Calculated properties

Experiment gives CsO (Immm) at ambient pressure a volume of 26.11 Å³/atom (diffraction). According to DFT-LDA, cesium peroxide (Immm) (pressure: 4 GPa) has an average volume per atom of 21.5 A^3/atom.
At the DFT (PBEsol) level, Ge<sub>2</sub>BiSbTeSe<sub>4</sub> (Cm) (under biaxial strain of -2.4% in the (100) plane) shows an avg. in-plane stress (+ = tension) of -3.139 GPa.